First-principles data

La4MnOS6 (P6_3mc) by DFT (r2SCAN) -> average volume per atom 22 Å^3/atom [measured: volume 22.12 Å³/atom (diffraction)]
Ti6O (P-31m) by DFT (r2SCAN) -> average volume per atom 15 Å^3/atom [measured: volume 15.43 Å³/atom (diffraction)]
Cu2MgSiSe3S (Cm) by DFT (r2SCAN) -> average volume per atom 21 Å^3/atom
Hf2ZrS6 (C2/m) by r²SCAN+rVV10 -> average volume per atom 23 Å^3/atom
SrO2 (P4_2/mnm) by DFT (r2SCAN) -> average volume per atom 15 Å^3/atom [measured: SrO2 (I4/mmm): volume 13.76 Å³/atom (diffraction)]
MoO3 (Pc) by r²SCAN+rVV10 -> average volume per atom 13 Å^3/atom [measured: MoO3 (Pnma): volume 12.69 Å³/atom (diffraction)]
AuAl (Pnma) by DFT (r2SCAN) -> average volume per atom 17 Å^3/atom
Mg3MoO6 (R3) by DFT (r2SCAN) -> average volume per atom 10 Å^3/atom